[SevenNet-l3i5 (machine-learned potential)] L10 NiFe [P4/mmm] (remark: without LO-TO splitting): highest Γ-point phonon frequency = 236 cm⁻¹
[LDA] monoclinic GaMgN₄SnY [Pm] (remark: doubtful): orientationally averaged effective hole mass (harmonic average) = 2.465 m_0
[r2SCAN] monoclinic NiO₆RuY₂ [P2₁/c]: maximum local spin moment = 1.580 Bohr magnetons
[r2SCAN] NaCl-type tin antimonide, +1% uniaxial strain along [001], other dimensions held: wavenumber of the lowest-lying optical phonon at the Brillouin zone centre (negative if imaginary) = 45.31 cm⁻¹
[PBE] trigonal CaCdS₃Zn [P3m1], +1% biaxial strain in the (0001) plane: E(ε) − E(0) = 1.084 meV/atom, mean in-plane stress σ∥ (positive = tensile) = 0.790 GPa
[EAM (force field)] tetragonal Al₃CoNi₂ [P4/mmm]: cell volume per atom = 11.5 Å³/atom
[PBEsol] hexagonal Be₂Os [P6₃/mmc]: theoretical band-gap energy = 0.00 eV; vs observed: band gap = 0 eV (a metal, no gap)
[PET-OMAD-S (machine-learned potential)] orthorhombic tridymite (silica) [C222₁], +2% biaxial strain in the (001) plane (remark: without LO-TO splitting): highest Γ-point phonon frequency = 1230 cm⁻¹; vs observed: unstrained SiO2 (rutile (stishovite), P42/mnm): highest zone-centre phonon = 967 cm⁻¹ (Raman scattering)
[MACE-MPA-0 (machine-learned potential)] tetragonal AlNbO₇Sr₃ [I4mm], +0.5% biaxial strain in the (001) plane: E(ε) − E(0) = 0.388 meV/atom, mean in-plane stress σ∥ (positive = tensile) = 0.906 GPa
[PBE] SiSn [R3m], -2% biaxial strain in the (0001) plane: theoretical smallest direct gap = 0.552 eV
[PBEsol] monoclinic LaLuO₈Ta₂ [C2], -2.4% biaxial strain in the (100) plane: E(ε) − E(0) = 14.03 meV/atom, mean in-plane stress σ∥ (positive = tensile) = -7.500 GPa
[PBEsol] tetragonal AgCsMgSe₂ [P4̄m2] (remark: doubtful): relative permittivity εr (electronic contribution, averaged over directions) = 8.171, static refractive index n(0) averaged over directions = 2.859
[WC] tetragonal Ba122 [I4/mmm] (remark: doubtful): near-Fermi-level density of states (DOS, window half-width ≈ 0.2 eV) = 0.665 states/eV per atom
[PBE] smithsonite (ZnCO3) [R-3c]: cell volume per atom = 9.8 Å³/atom; vs observed: volume = 9.39 Å³/atom (diffraction)
[MACE-MPA-0 (machine-learned potential)] tetragonal AuCs₂I₆P [P4/mmm] (remark: without LO-TO splitting): highest Γ-point phonon frequency = 131 cm⁻¹
[PBE] monoclinic Ge₂NiPt₃Si₂ [Pm]: cell volume per atom = 15.5 Å³/atom
[PBE+U] orthorhombic CrO₄ScSr [Pnma]: heat of formation = -2.90 eV/atom
[SevenNet-l3i5 (machine-learned potential)] α-PbO2-type SnO2 [Pbcn]: cell volume per atom = 12.4 Å³/atom; vs observed: SnO2 (P42/mnm): volume = 11.92 Å³/atom (diffraction)
[HSE06] rutile ZnF2 [P42/mnm]: theoretical band-gap energy = 6.16 eV; vs observed: band gap = 7.0 eV
[LDA] tetragonal CuO₂Zn [P4/mmm], on the lattice of ZnCdO2: net magnetization = 0.00 μ_B/atom
[HSE06@PBE] clinopyroxene MgGeO3 [C2/c]: theoretical band-gap energy = 4.18 eV; vs observed: MgGeO3 (Pbca): optical gap = 5.68 eV (polycrystal, 295 K, diffuse reflectance)
[GW (G0W0@PBE)] tetragonal barium titanate [P4mm], +1% biaxial strain in the (100) plane: theoretical smallest direct gap = 3.870 eV; vs observed: unstrained BaTiO3 (P4mm): smallest direct gap = 3.05 eV (298 K, optical absorption)
[PBE] CdZnSeTe [R3m], +0.8% biaxial strain in the (0001) plane: wavenumber of the lowest-lying optical phonon at the Brillouin zone centre (negative if imaginary) = 39.44 cm⁻¹
[RPBE] rhombohedral Pb₄S₄Se₄Zn [R3m]: heat of formation = -0.15 eV/atom